Computed values

SnSb₂Te₄ [R3̄m] | r2SCAN+rVV10 | K_0: 33 GPa; vs experiment: bulk modulus 31.6 GPa (300 K, high-pressure powder XRD)
LaPd [Cmcm] | r²SCAN | K_0: 70 GPa
CaAl₂Si₃O₁₀ [Cc] | r²SCAN | K_0: 43 GPa
YInS₃ [P2₁/m] | r2SCAN+rVV10 | K_0: 39 GPa